DFT results

We ran DFT (r2SCAN) on KNb5O13 [Pbcm] and found that its holes' distance to the next band at their edge is 0.01 eV, its electrons' least distance to the next band, among the states near their edge is 0.00 eV, its holes' least distance to the next band, among the states near their edge is 0.00 eV, its distance from the electrons' edge to the other spin's is 0.00 eV and its distance from the holes' edge to the other spin's is 0.00 eV.
We ran an optimally tuned hybrid with spin-orbit coupling on palladium selenite (PdSeO3) [C2/m] and found that its calculated band gap is 2.65 eV. In experiments on PdSeO3 (P21/m), the optical gap is 2.71 eV (nanostructure, 2 layers, UV-vis absorption).